First-principles data

[SevenNet-0 (machine-learned potential)] PdCoFe [P3m1] (remark: doubtful: it relaxed to a cell whose proportions differ from the given one's by over 8%): elastic constant C11 = 256.9 GPa, elastic constant C12 = 178.4 GPa, elastic constant C13 = 16.59 GPa, elastic constant C33 = 379.1 GPa, elastic constant C44 = -27.98 GPa
[HSE06@PBE] HfZr3O8 [Pmmm]: calculated smallest direct gap = 5.453 eV
[PBEsol] AlGaInP₃ [P3m1]: electron effective mass = 0.13 m_e
[r2SCAN] zinc-blende gallium nitride [F4̄3m], (001)-plane biaxial strain: +3%: volume = 12 Å³/atom [observed: unstrained GaN (P63mc): volume = 11.52 Å³/atom (diffraction)]
[PBE] Ru₂NbTa [P4/mmm]: bulk modulus = 235 GPa
[PET-OMat-S (machine-learned potential)] Ga₂CrB₂ [Imm2]: volume = 12 Å³/atom
[PBE+D4] GaAlAsSb [R3m] (remark: doubtful): elastic constant C44 = 30.37 GPa, Poisson's ratio (Hill average) = 0.269, Vickers hardness (empirical estimate) = 4.846 GPa, longitudinal speed of sound in a polycrystal = 4.660 km/s, transverse speed of sound in a polycrystal = 2.621 km/s, elastic Debye temperature = 292.8 K
[r2SCAN] CsGaO2 [Fd-3m], at 5 GPa: volume = 18 Å³/atom
[PBE] VCr₅C₄ [P3̄m1] (remark: doubtful: it includes the strain energy of another functional's geometry): formation energy = 0.0 eV/atom
[HSE06] Hf2TiSiO8 [I-4m2]: calculated smallest direct gap = 5.545 eV
[GFN1-xTB (tight binding)] SnSi₄C₅ [R3m], +1% biaxial strain in (0001), no Poisson relaxation: calculated band gap = 1.9 eV
[PBE0] In2AlSb3 [C222]: calculated band gap = 1.5 eV